LuF3 [Pm-3m], neutral Lu vacancy, 32-atom cell | DD-r2SCANH (remark: doubtful) | calculated max. energy gap near EF 7.713 eV
Ti2Pt2GeSi [R3m], neutral Ge vacancy (site 2 of 2), 48-atom cell | rev-vdW-DF2 | calculated max. energy gap near EF 0.211 eV | calculated energy gap between occupied and unoccupied states 0.000 eV
alpha-N4Si3, Cd_Si (site 2 of 2), 1/12 substitution | rVV10 (remark: doubtful: the moment doesn't fit the electron count, so bands are partly filled on this k-mesh) | calculated max. energy gap near EF 3.550 eV | calculated energy gap between occupied and unoccupied states 0.000 eV; vs expt.: undoped N4Si3 (P31c): optical gap 5.6 eV (powder, diffuse reflectance edge)
Pb6S2Se3Te [P-3m1, no. 164] | HLE16 | calculated max. energy gap near EF 1.415 eV | calculated energy gap between occupied and unoccupied states 1.415 eV
InP (indium phosphide) | BLYP | calculated max. energy gap near EF 0.495 eV | calculated energy gap between occupied and unoccupied states 0.495 eV; vs expt.: band gap 1.35 eV (300 K)
Be2Si2P3As [C2] | HSE06 | calculated max. energy gap near EF 1.694 eV | calculated energy gap between occupied and unoccupied states 1.694 eV
CsGdMnSe3 (cesium gadolinium manganese selenide) [Cmcm, no. 63], neutral Va_Se (next to 1 Mn), periodic cell with 36 atoms | B3PW91 (remark: not the ground state) | calculated max. energy gap near EF 0.910 eV | total spin magnetic moment of the cell 70 μ_B | highest spin moment of any atom 6.877 μ_B
Mg5ZnN4 [Pmmn] | HSE06 | calculated max. energy gap near EF 2.059 eV | calculated energy gap between occupied and unoccupied states 2.059 eV
B-O5Ta2 [C2/c, no. 15], Ag_Ta, 1/8 substitution | DSH (remark: doubtful) | calculated max. energy gap near EF 2.537 eV; vs expt.: undoped O5Ta2 (phase not stated): band gap 4.0 eV (approximate)
BrH4ILi2O2 [Pmm2, no. 25], S_O (site 1 of 2), 1/8 substitution | DD-PBE0 | calculated max. energy gap near EF 6.024 eV | calculated energy gap between occupied and unoccupied states 6.024 eV
Ga2AlBAs4 [P-42m], Be substituting for Al, 1 in 8 | HSE06 | calculated max. energy gap near EF 1.147 eV | calculated energy gap between occupied and unoccupied states 0.000 eV
Y2Cu2O5 [Pnma], Li substituting for Cu (4-fold site), 1 in 8 | r2SCAN (remark: doubtful) | calculated max. energy gap near EF 1.687 eV | calculated energy gap between occupied and unoccupied states 0.024 eV